Calculated properties

With r2SCAN meta-GGA, we obtain for In2GeTe (No. 122) a mean atomic volume of 32.7 A^3/atom.
With r2SCAN meta-GGA, we obtain for the (131) surface of ScInS3 (No. 12) a surface formation energy of 0.36 J m⁻².
With r2SCANh, we obtain for Cu8Ga7OsO16 (No. 1) a formation energy of -1.22 eV/atom.
Calculations on Lu2GeO5 (No. 15) with HSE06 hybrid DFT yield a calculated Eg (direct) of 5.49 eV, a calculated E_gap with SO coupling of 5.48 eV, a ρ of 7.53 g cm⁻³ and an E_compound − E_competing phases of 7 meV per atom.
With r2SCAN+rVV10, we obtain for the point defect Si_i in InP (remark: with one P atom pushed out of its site) a relaxation volume of one Si interstitial of 22.1 Å^3.
Calculations on B2 FeCo (Pm-3m) with r2SCAN+rVV10 yield a net magnetization of 2.40 Bohr magnetons per atom. Measurements on it find a saturation moment per atom of 2.42 μB (ordered alloy).
With r2SCAN meta-GGA, we obtain for W3B2 (I41/amd) a mean atomic volume of 11.5 A^3/atom.
With r2SCAN meta-GGA, we obtain for ZnZr32Te31 (No. 8) a net magnetization of 0.00 Bohr magnetons per atom.
Calculations on ZrIrIn (P-62m) with r2SCAN+rVV10 (remark: the magnetic order is undecided) yield a maximum magnetic moment on an individual atom of 0.22 Bohr magnetons, a magnetisation μ0M of 0.02 T, an unsigned degree of spin polarisation at EF of 27 % and a FM stabilisation energy against the most favourable competing order of 1 meV per magnetic atom.
With r2SCAN+rVV10, we obtain for 2H-NbSe2 (No. 194) (remark: the magnetic order is undecided) a maximum magnetic moment on an individual atom of 0.54 Bohr magnetons, a magnetisation μ0M of 0.15 T, an unsigned degree of spin polarisation at EF of 55 % and a FM stabilisation energy against the most favourable competing order of 2 meV per magnetic atom.
Calculations on Pd4PbSb3 (Imm2) with r2SCAN meta-GGA yield a ρ of 9.89 g cm⁻³, an E_compound − E_competing phases of -13 meV per atom, an atomization energy per atom of 3.77 eV/atom and a DOS(EF) of 0.36 per eV per atom.
With r2SCAN meta-GGA, we obtain for HfNb6Mo2 (No. 12) a rigidity modulus of 39 GPa and an elastic modulus of 109 GPa.
With r2SCAN+rVV10, we obtain for the (102) surface of HgGeSe (No. 11) a surface formation energy of 0.38 J m⁻².
Calculations on Ca2Hf7O16 (No. 148) with HSE06 hybrid DFT yield a mean atomic volume of 12.2 A^3/atom. In experiments on it, the volume is 12.21 Å³/atom (diffraction).
Calculations on the (310) surface of BaSb2 (No. 11) with r2SCAN+rVV10 yield a work function Φ of 3.68 eV.
Calculations on Y4ZnSe3 (No. 139) with r2SCAN meta-GGA yield a mean atomic volume of 24.2 A^3/atom.
With r2SCAN meta-GGA, we obtain for the (201) surface of TaSn (No. 198) a work function Φ of 4.28 eV.
Calculations on ZrSnSe4 (Imm2) with HSEsol yield a calculated Eg (direct) of 1.33 eV, a calculated E_gap with SO coupling of 0.83 eV, a ρ of 5.54 g cm⁻³ and an E_compound − E_competing phases of 36 meV per atom.
With r2SCAN+rVV10, we obtain for CuGe2P3 (Cc) a mean atomic volume of 18.9 A^3/atom.
With r2SCAN meta-GGA, we obtain for τ-MnAl a maximum magnetic moment on an individual atom of 3.16 Bohr magnetons, a magnetisation μ0M of 0.00 T, an unsigned degree of spin polarisation at EF of 0.00 % and a FM stabilisation energy against the most favourable competing order of -48 meV per magnetic atom. When MnAl (L1_0, P4/mmm) is measured, the saturation magnetisation is 0.704 T (298 K). When MnAl (τ, P4/mmm) is measured, the ordered moment is 1.94 μB (for Mn).
With r2SCAN+U, we obtain for Ba2CuO3 (Immm) a rigidity modulus of 41 GPa and an elastic modulus of 107 GPa.
With r2SCAN meta-GGA, we obtain for Ti3Tc2Cd (No. 123) a formation energy of -0.42 eV/atom.
Calculations on NaCaAlSi2O7 (No. 4) with r2SCAN meta-GGA yield a ρ of 2.92 g cm⁻³, an E_compound − E_competing phases of 1 meV per atom and an atomization energy per atom of 6.10 eV/atom. Experimentally, NaCaAlSi2O7 (melilite, P-421m) has a density of 2.91 g/cm³ (X-ray density).
Calculations on interstitial H in NaNbS2 (P63/mmc) with r2SCAN+rVV10, against HSE06's band edges yield a deepest defect energy level (above the VBM or below the CBM, whichever is closer) of 0.23 eV, a defect donor level below the conduction band edge of 0.23 eV, an acceptor ionization energy ΔEA from the valence band edge of 1.14 eV and a formation energy of H_i⁺ at the VBM of 0.99 eV.